When AlSb (No. 216) is calculated with GW (G₀W₀@PBE), the computed bandgap energy is 1.70 eV. In experiments on it, the band gap is 1.62 eV (zincblende).
When a sheet of HfTiS2Se2 (-0.8% biaxial strain in its plane) is calculated with DFT (r2SCAN), the ionisation energy is 5.82 eV.
When Sc2InGaO6 (R3) is calculated with SevenNet-0 (machine-learned potential), the lowest Γ-point phonon frequency excluding acoustic modes (imaginary reported as negative) is 153.7 cm⁻¹.
We ran DFT-PBE on Ti3Nb2VN6 (No. 38) and found that its V/N is 9.8 A^3/atom.
When Cu (No. 225) (+1.6% axial strain in the [110] direction) is calculated with GFN1-xTB (tight binding), the energy relative to the unstrained structure is 0.317 meV/atom and the uniaxial normal stress (compression negative) is 0.519 GPa.
When ordered Ga0.5Al1.5O3 (No. 146) (-1% axial strain in the [0001] direction) is calculated with DFT-PBE, the mean transverse strain ε_trans is 0.195 %.
When Lu2Ge2O5 (No. 164) is calculated with BLYP, the hole effective mass (harmonic mean over directions) is 1.866 m_e.
When Ti3TaCo12 (R-3m) is calculated with MACE-MPA-0 (machine-learned potential), the lowest Γ-point phonon frequency excluding acoustic modes (imaginary reported as negative) is 84.74 cm⁻¹.
We ran GFN1-xTB (tight binding) on ordered Hf0.25Zr0.75Se2 (No. 115) (1.5 GPa) and found that its V/N is 23.6 A^3/atom.
We ran rev-vdW-DF2 on zinc-blende SnC and found that its V/N is 16.3 A^3/atom.
We ran DFT-PBE on PdS2 (No. 61) and found that its near-Fermi-level density of states (DOS, window half-width ≈ 0.4 eV) is 0.224 states/eV per atom.
We ran TPSS on SiC (No. 8) and found that its computed bandgap energy is 0.00 eV. Measurements on SiC (hexagonal, P63mc) find a band gap of 3.0 eV (293 K).
We ran DFT (LDA) on Cr2ZrCN2 (No. 107) (biaxial ε∥ = -2.4%, (001) plane) and found that its magnetic moment is 0.61 μB/atom.
We ran PBE+D3(BJ) on InSbSeTe2 (No. 11) and found that its ΔHf is -0.26 eV atom⁻¹.
When SmScFe4Si4 (No. 28) is calculated with DFT-PBE, the a-axis lattice constant is 5.116 angstrom, the unit-cell edge length b is 7.198 angstrom and the lattice parameter c is 7.666 angstrom.
We ran DFT (r2SCAN) on InGaNAs (P3m1) (+1% biaxial strain in the (11-20) plane) and found that its strain perpendicular to the (11-20) plane is -0.745 %.
We ran DFT (r2SCAN) on ordered Sn0.2Ge0.8Te (No. 8) (biaxial ε∥ = -1.2%, (001) plane) and found that its hole effective mass (harmonic mean over directions) is 0.156 m_e, its energy relative to the unstrained structure is 2.198 meV/atom and its average in-plane normal stress (+ tensile, − compressive) is -0.985 GPa.
We ran DFT (LDA) on CoCu (No. 166) (remark: doubtful: it includes the strain energy of another functional's geometry) and found that its relative energy vs. the P-6m2 polymorph is -18.79 meV/atom.
We ran DFT-PBEsol on YLuO3 (No. 194) (-3.6% axial strain in the [0001] direction) and found that its V/N is 14.2 A^3/atom.
We ran MACE-MPA-0 (machine-learned potential) on SnZnO2 (No. 160) and found that its V/N is 15.7 A^3/atom.
When BaNbO3 (Pm-3m) (at 20 GPa) is calculated with PET-MAD-S 1.6 (machine-learned potential), the V/N is 12.6 A^3/atom. In the lab, BaNbO3 (Pm-3m) at ambient pressure shows a volume of 13.18 Å³/atom (diffraction).
We ran MACE-MPA-0 (machine-learned potential) on HgZn6O7 (No. 12) and found that its lowest Γ-point phonon frequency excluding acoustic modes (imaginary reported as negative) is 13.50 cm⁻¹.
When a nanosheet of FeCrO4 (uniaxial strain εyy = +1.5%, y in-plane and ⊥ shortest lattice vector) is calculated with DFT-PBEsol, the E_vac − EF is 7.04 eV.
We ran GFN1-xTB (tight binding) on ordered InP0.2As0.8 (No. 119) (remark: without LO-TO splitting) and found that its top zone-centre optical mode is 334 cm⁻¹.